First-principles data

rhombohedral Cd2Zn5S7 [R3m, no. 160]
functional: DFT-r2SCAN
lowest zone-center optical phonon frequency (negative if imaginary): 28.87 cm⁻¹
lattice thermal conductivity at 300 K, averaged over x, y and z: 8.902 W m-1 K-1
in-plane (⊥ c) lattice thermal conductivity at 300 K: 10.09 W m-1 K-1
lattice contribution to the c-axis thermal conductivity at 300 K: 6.534 W m-1 K-1
orientation-averaged phonon thermal conductivity at 300 K for isotopically pure material: 9.331 W m-1 K-1

tetragonal CaNiPN [P4/nmm, no. 129]
functional: DFT-HSE06
volume per atom: 13.4 Å³/atom

rhombohedral MgZn4S4Te [R3m, no. 160], fixed CdZn4S4Te cell
functional: DFT-HSE06
computed bandgap: 1.18 eV

rhombohedral LiRuBr6 [R-3, no. 148]
functional: DFT-r2SCAN
remark: not the ground state
largest atomic spin magnetic moment: 1.806 Bohr magnetons

monoclinic Cd2MgSTe2 [Cm, no. 8]
functional: DFT-r2SCAN
calculated density: 4.791 g/cc
nearest-neighbor distance averaged over all atoms: 2.605 Å
cell parameter a: 14.72 Å
b-axis length: 4.458 Å
c-axis length: 6.246 Å
β (conventional cell): 114.9 °

monoclinic BaSnS2 [Pm, no. 6]
functional: PET-MAD-S 1.6 (machine-learned potential)
Hill-averaged shear modulus G_H: 17.52 GPa
Hill-averaged Young's modulus: 45.37 GPa
Poisson's ratio (Voigt–Reuss–Hill average): 0.295
longitudinal sound velocity v_l (polycrystalline): 3.605 km s⁻¹
polycrystalline transverse sound velocity: 1.944 km s⁻¹
elastic Debye temperature θ_D: 211.1 K
experiment: BaSnS2 (monoclinic, P21/c): Debye temperature = 198 K (powder, calorimetric, heat capacity)

tetragonal ScCuOTe [P4/nmm, no. 129]
functional: DFT-r2SCAN
m_h* (harmonic average over directions): 0.430 m_e

monoclinic NiGa2S4 [C2/m, no. 12], -3% strain applied along the [010] axis
functional: rVV10
maximum distance from S to its first-shell neighbors: 2.420 Å
average strain perpendicular to the loading direction: 0.692 %

tetragonal ReAlPb [P4/nmm, no. 129]
functional: DFT-PBEsol
electronic density of states near the Fermi level (within about 0.2 eV): 0.622 states/eV per atom
elastic stiffness coefficient c11: 121.0 GPa
elastic stiffness coefficient c12: 133.2 GPa
elastic stiffness coefficient c13: 45.55 GPa
elastic stiffness coefficient c33: 90.82 GPa
elastic stiffness coefficient c44: 19.13 GPa

CrB-type ScSi, at 5 gigapascals
functional: DFT-r2SCAN
remark: without LO-TO splitting
highest optical phonon frequency at Γ: 422 cm⁻¹

zinc-blende CdTe [F-43m, no. 216], under +2.25% shear between [110] and [001]
functional: bond-order (force field)
E_strain: 1.064 meV atom⁻¹
shear stress τ: 0.445 GPa

monoclinic SbH [P2_1/m, no. 11]
functional: LDA+SOC
volume per atom: 18.9 Å³/atom

rhombohedral InAl4P4Sb [R3m, no. 160], -3% strain applied along the [11-20] axis
functional: GAM
E_strain: 7.836 meV atom⁻¹
applied uniaxial stress (σ > 0 for tension): -3.592 GPa

rhombohedral CdTi2C [R3m, no. 160]
functional: DFT-r2SCAN
calculated density: 6.111 g/cc
nearest-neighbor distance averaged over all atoms: 2.346 Å
cell parameter a: 3.086 Å
c-axis length: 21.76 Å
avg. NN distance at the Cd site (12 neighbors): 3.079 Å

orthorhombic V2WMoSi4 [Pmm2, no. 25]
functional: MACE-MPA-0 (machine-learned potential)
remark: without LO-TO splitting
highest optical phonon frequency at Γ: 306 cm⁻¹

cubic Rb2BiIO6 [Fm-3m, no. 225]
functional: DFT-PBEsol
K_0: 111 GPa